LaMnGe (#129), +1% axial strain in the [001] direction by DFT (r2SCAN) (remark: doubtful: it relaxed to a cell whose proportions differ from the given one's by over 8%) → density of states within about 0.2 eV of the Fermi level 0.485 states/eV per atom, spin polarisation near the Fermi level -58.72 %, largest spin moment on one atom 4.060 μB, orbital moment of the most magnetic element 0.006 μB, energy relative to the unstrained cell 0.385 meV/atom, uniaxial stress, positive in tension 0.468 GPa [measured: unstrained LaMnGe (P4/nmm): ordered moment = 2.41 μB (for Mn, 280 K, neutron powder diffraction)]
monoclinic ZrO2 (#14) by hybrid DFT (HSE06) (remark: doubtful) → electron effective mass 1.56 m_e
Li2CaAg2P2 (#166), biaxial ε_∥ = -2.4%, (10-10) plane by DFT (r2SCAN) → volume 17 Å³/atom
PtCu15 (#187) by EAM (force field) → shear modulus (Hill average) 47.05 GPa, Young's modulus (Hill average) 124.9 GPa, elastic constant C11 202.4 GPa, elastic constant C12 105.0 GPa, elastic constant C13 58.77 GPa, elastic constant C33 238.7 GPa
Ga2AlB2N5 (Imm2) by DFT-LDA → calculated band gap 2.9 eV
Au4Zn4Ge (#139), in the Au4Ag4Ge lattice by r2SCAN+SOC → density of states within about 0.2 eV of the Fermi level 0.290 states/eV per atom
CoCu3 (Pm-3m), spins up-up-down-down by DFT (PBEsol) → largest spin moment on one atom 1.338 μB, energy relative to the parallel start 32.77 meV per Co atom, density of states within about 0.4 eV of the Fermi level 1.223 states/eV per atom
FeNi5Au2N2 (#139) by DFT (PBEsol) → density of states within about 0.2 eV of the Fermi level 0.831 states/eV per atom, spin polarisation near the Fermi level -31.47 %, largest spin moment on one atom 2.563 μB
C6H10Br2N2Pt (#14) by rVV10 → volume 12 Å³/atom [measured: volume = 12.18 Å³/atom (190 K, diffraction)]
AsBi (#12) by hybrid DFT (HSE06) → calculated band gap 0.0 eV
MoSe2 (P-6m2), at 2 GPa by r2SCAN+rVV10 → electron effective mass 0.56 m_e [measured: MoSe2 (1H monolayer, P63/mmc): electron mass = 0.8 m_e (monolayer, temperature dependence of Shubnikov-de Haas oscillation amplitude)]
Ag2SnSe2Te (#36) by PBE0-1/3 → calculated smallest direct gap 2.106 eV
TiPt2Al5 (P2/m) by HSE12s → volume 15 Å³/atom
C4H10Cl2N10Zn (C2/c), +3.6% biaxial strain in the (001) plane, other dimensions held by rVV10 → energy relative to the unstrained cell 2.550 meV/atom, mean in-plane stress, positive in tension 0.931 GPa
YOBr (#166) by PET-OMAD-S+D3(BJ) (machine-learned potential) → elastic constant C44 12.57 GPa, Poisson's ratio (Hill average) 0.296
YGeNO2 (#24), in the YTiNO2 lattice by hybrid DFT (HSE06) → electron effective mass 0.38 m_e